Computed values

We ran HSE06@PBE on ordered SrZr₀.₅Hf₀.₅O₃ (Pmm2) and found that its theoretical smallest direct gap is 5.751 eV. We ran LDA (VWN) on ScGaO₃ (R3c) and found that its theoretical smallest direct gap is 3.930 eV. Measurements on Mg0.4Zn0.6O (alloy, wurtzite, P63mc) find an optical gap of 4.35 eV (film, 298 K, approximate, excitonic absorption edge, barrier layers, optical transmittance). When ordered Mg₀.₄Zn₀.₆O (Imm2) (under uniaxial strain of -1% in the [100] direction) is calculated with PBE+D3(BJ), the theoretical smallest direct gap is 1.604 eV. Experimentally, unstrained SiO2 (P42/mnm) has an optical gap of 8.75 eV (single crystal, 290 K, optical absorption threshold). When SiO2 (Ima2) (+0.5% biaxial strain in the (001) plane) is calculated with PBE0@PBE, the theoretical smallest direct gap is 8.424 eV. We ran DFT-PBE on YLuAl2O6 (I-42m) (on the lattice of LaLuAl2O6) and found that its theoretical smallest direct gap is 3.741 eV. When Sc2ZnSnO6 (P-6m2) is calculated with DFT-HSE06, the theoretical smallest direct gap is 1.812 eV. When ordered Sn₀.₁Si₀.₄Ge₀.₅ (I4̄) (under uniaxial strain of -0.5% in the [001] direction) is calculated with HSE06@PBE, the theoretical smallest direct gap is 1.841 eV. When ordered Sc₀.₅Al₀.₅N (P3m1) (at the lattice parameters of GaAlN₂) is calculated with GW (G0W0@PBE), the theoretical smallest direct gap is 4.350 eV.